compound  symmetry  system  method  remark  result  expt.
CsRbCa2AsSb  P4mm  -  QSGW  -  calculated direct gap Eg,dir 2.732 eV  -
tetragonal AgCsHgSe2  I-4m2  -  HSE06  -  calculated E_gap 1.05 eV  -
rhombohedral InO6V3  R3  -  r2SCAN  -  magnetic moment 0.60 Bohr magnetons per atom  -
wurtzite cadmium sulfide  P6_3mc  -1.5% uniaxial strain along [1-100]  HSE06  without LO-TO splitting  maximum zone-center phonon frequency (no LO-TO splitting) 297 cm^-1  CdS (F-43m): highest zone-centre phonon 246 cm⁻¹ (film, 4.1 nm, 100 K, in situ resonant Raman)